{"compound": "beta-CuPd", "method": "DFT-r2SCAN", "remark": "without LO-TO splitting", "highest Γ-point phonon frequency [cm-1]": 213}
{"compound": "MoCaN2", "space_group": "P6_3/mmc, hexagonal", "method": "DFT-PBEsol", "remark": "without LO-TO splitting", "highest Γ-point phonon frequency [cm-1]": 755}
{"compound": "Ta2Ge", "space_group": "I4/mmm, tetragonal", "method": "SOGGA", "remark": "without LO-TO splitting", "highest Γ-point phonon frequency [cm-1]": 200}
{"compound": "BaSi2 (barium silicide)", "space_group": "P6/mmm, hexagonal", "system": "under uniaxial strain of -0.5% in the [11-20] direction", "experimental value": "BaSi2 (orthorhombic, Pnma): highest zone-centre phonon 486 cm⁻¹ (film, Raman microscopy)", "method": "BEEF-vdW", "remark": "without LO-TO splitting", "highest Γ-point phonon frequency [cm-1]": 401}
{"compound": "NiAuPb2", "space_group": "P-3m1", "system": "-3.6% biaxial strain in the (10-10) plane", "method": "DFT-HSE06", "remark": "without LO-TO splitting", "highest Γ-point phonon frequency [cm-1]": 241}
{"compound": "MnV3Ta2", "space_group": "R-3m, rhombohedral", "method": "DFT-HSE06", "remark": "without LO-TO splitting", "highest Γ-point phonon frequency [cm-1]": 429}
{"compound": "GaBiSe3", "space_group": "R3m, rhombohedral", "method": "r2SCAN+D3(BJ)", "remark": "without LO-TO splitting", "highest Γ-point phonon frequency [cm-1]": 219}
{"compound": "Al3BP3Sb", "space_group": "Amm2, orthorhombic", "method": "DFT-r2SCAN", "remark": "without LO-TO splitting", "highest Γ-point phonon frequency [cm-1]": 587}
{"compound": "AgCaSb", "space_group": "F-43m, cubic", "method": "PET-OMAD-S (machine-learned potential)", "remark": "without LO-TO splitting", "highest Γ-point phonon frequency [cm-1]": 187}
{"compound": "L12 Ni3Ge", "method": "DFT (LDA)", "remark": "without LO-TO splitting", "highest Γ-point phonon frequency [cm-1]": 311}
{"compound": "CuAu-ordered Ga0.5Al0.5N", "system": "at 12 GPa", "method": "DFT-r2SCAN", "remark": "without LO-TO splitting", "highest Γ-point phonon frequency [cm-1]": 755}
{"compound": "Ca2V2O7 (calcium pyrovanadate)", "space_group": "P-1, triclinic", "method": "DFT-PBEsol", "remark": "without LO-TO splitting", "highest Γ-point phonon frequency [cm-1]": 926}
{"compound": "GaCd2AgSe4", "space_group": "I-42m, tetragonal", "method": "DFT-r2SCAN", "remark": "without LO-TO splitting", "highest Γ-point phonon frequency [cm-1]": 238}
{"compound": "ZrSn2S5Se", "space_group": "P3m1", "system": "+1.6% biaxial strain in the (0001) plane", "method": "r2SCAN+D3(BJ)", "remark": "without LO-TO splitting", "highest Γ-point phonon frequency [cm-1]": 342}
{"compound": "Co2CaGeP", "space_group": "I4mm, tetragonal", "method": "DFT-PBEsol", "remark": "without LO-TO splitting", "highest Γ-point phonon frequency [cm-1]": 385}
{"compound": "CrB-type scandium monosilicide", "space_group": "Cmcm, orthorhombic", "system": "under uniaxial strain of -2% in the [010] direction", "method": "DFT-r2SCAN", "remark": "without LO-TO splitting", "highest Γ-point phonon frequency [cm-1]": 403}
{"compound": "Mn2Sr2OSe2F2", "space_group": "I4/mmm, tetragonal", "method": "DFT-PBEsol", "remark": "without LO-TO splitting", "highest Γ-point phonon frequency [cm-1]": 405}
{"compound": "ordered IrPTe0.75S0.25", "space_group": "R3, rhombohedral", "system": "-1.5% (0001) biaxial strain", "method": "MACE-MPA-0 (machine-learned potential)", "remark": "without LO-TO splitting", "highest Γ-point phonon frequency [cm-1]": 370}
{"compound": "Rh2OsTa", "space_group": "P4/mmm, tetragonal", "method": "DFT-r2SCAN", "remark": "doubtful: differences from other cells or methods may come from unequal k-meshes, smearings or other settings; without LO-TO splitting", "highest Γ-point phonon frequency [cm-1]": 224}
{"compound": "Cd2HgS2Se", "space_group": "Imm2, orthorhombic", "method": "DFT-PBEsol", "remark": "without LO-TO splitting", "highest Γ-point phonon frequency [cm-1]": 272}
{"compound": "Ba2CN2Cl2", "space_group": "C2/m", "method": "N12", "remark": "without LO-TO splitting", "highest Γ-point phonon frequency [cm-1]": 2091}
{"compound": "LaAuSe2", "space_group": "Pnnm", "system": "-4.5% biaxial strain in the (010) plane", "method": "DFT-HSE06", "remark": "without LO-TO splitting", "highest Γ-point phonon frequency [cm-1]": 233}
{"compound": "tetragonal rutile vanadium(IV) oxide", "system": "at 2.5 GPa", "experimental value": "VO2 (low-temperature phase, P21/c) at ambient pressure: highest zone-centre phonon 710 cm⁻¹ (infrared-active, E perpendicular to a_m, infrared spectroscopy)", "method": "DFT-PBEsol", "remark": "without LO-TO splitting", "highest Γ-point phonon frequency [cm-1]": 710}
{"compound": "Ti3Ag4", "space_group": "I4/mmm", "method": "PET-OMat-S (machine-learned potential)", "remark": "without LO-TO splitting", "highest Γ-point phonon frequency [cm-1]": 271}
{"compound": "In3Pd2Cu", "space_group": "P-3m1, trigonal", "method": "SevenNet-0 (machine-learned potential)", "remark": "without LO-TO splitting", "highest Γ-point phonon frequency [cm-1]": 142}
{"compound": "Al2Te3", "space_group": "Imm2", "method": "DFT-PBEsol", "remark": "without LO-TO splitting", "highest Γ-point phonon frequency [cm-1]": 347}
{"compound": "cubic antiperovskite CuNi3N", "method": "DFT-r2SCAN", "remark": "doubtful; without LO-TO splitting", "highest Γ-point phonon frequency [cm-1]": 559}
{"compound": "In2Se (diindium selenide)", "space_group": "P-3m1, trigonal", "system": "-0.5% (11-20) biaxial strain", "method": "MACE-MPA-0 (machine-learned potential)", "remark": "without LO-TO splitting", "highest Γ-point phonon frequency [cm-1]": 101}
{"compound": "AuAgCa2", "space_group": "Amm2, orthorhombic", "method": "DFT-PBEsol", "remark": "without LO-TO splitting", "highest Γ-point phonon frequency [cm-1]": 189}
{"compound": "B4N2PAs", "space_group": "R3m, rhombohedral", "system": "under uniaxial strain of +2.4% in the [11-20] direction", "method": "SevenNet-l3i5 (machine-learned potential)", "remark": "without LO-TO splitting", "highest Γ-point phonon frequency [cm-1]": 1086}
{"compound": "TaAs", "space_group": "I41md", "system": "+4.5% shear strain between [001] and [110]", "experimental value": "unstrained TaAs (non-centrosymmetric body-centred tetragonal, I41md): highest zone-centre phonon 260.9 cm⁻¹ (single crystal, 300 K, polarized Raman scattering)", "method": "vdW-DF2", "remark": "without LO-TO splitting", "highest Γ-point phonon frequency [cm-1]": 236}
{"compound": "anti-rutile dititanium nitride", "system": "under uniaxial strain of -0.75% in the [110] direction", "method": "DFT-PBEsol", "remark": "without LO-TO splitting", "highest Γ-point phonon frequency [cm-1]": 661}